Computed values

Task: estimate the rev-vdW-DF2 result for HgPb3STe3 (R3m, #160).
Answer: volume 41.6 Å³/atom

Q: What does GGA-PBEsol give for Sc2InGaN4 (R3m, #160)?
A: The volume is 11.1 Å³/atom.

Q: What does DFT-LDA give for SnZr3 (I4/mmm, #139)?
A: The volume is 21.2 Å³/atom.
In experiments on SnZr3 (Pm-3n), the volume is 22.31 Å³/atom (diffraction).

Q: What does PET-OMAD-S (machine-learned potential) give for Ca2SbBr (R-3m, #166)?
A: The volume is 30.6 Å³/atom.

Q: What does MACE-MPA-0 (machine-learned potential) give for Y6BiO12 (R-3)?
A: The volume is 14.4 Å³/atom.

Task: estimate the MACE-MPA-0 (machine-learned potential) result for SrZrN2 (R-3m, #166) (+1.2% biaxial strain in the (0001) plane).
Answer: volume 15.0 Å³/atom

Task: estimate the GGA-PBEsol result for CaLa2Ga3 (P4/mmm, #123).
Answer: volume 24.8 Å³/atom

Task: estimate the r2SCAN+D3(BJ)-ATM result for Mg5NbO6 (C2/m, #12).
Answer: volume 9.7 Å³/atom

Task: estimate the PET-MAD-S 1.6+D3(BJ) (machine-learned potential) result for zincblende CdTe (F-43m, #216).
Answer: volume 34.5 Å³/atom
In the lab, it shows a volume of 34.01 Å³/atom (diffraction).

Task: estimate the PBE0-1/3 result for CaTl2SiSe4 (I-42m).
Answer: volume 28.5 Å³/atom

Task: estimate the r2SCAN meta-GGA result for Nb2V3Cr (Cmmm, #65).
Answer: volume 14.6 Å³/atom

Q: What does WC give for Sr2OIBr (Ima2, #46)?
A: The volume is 28.8 Å³/atom.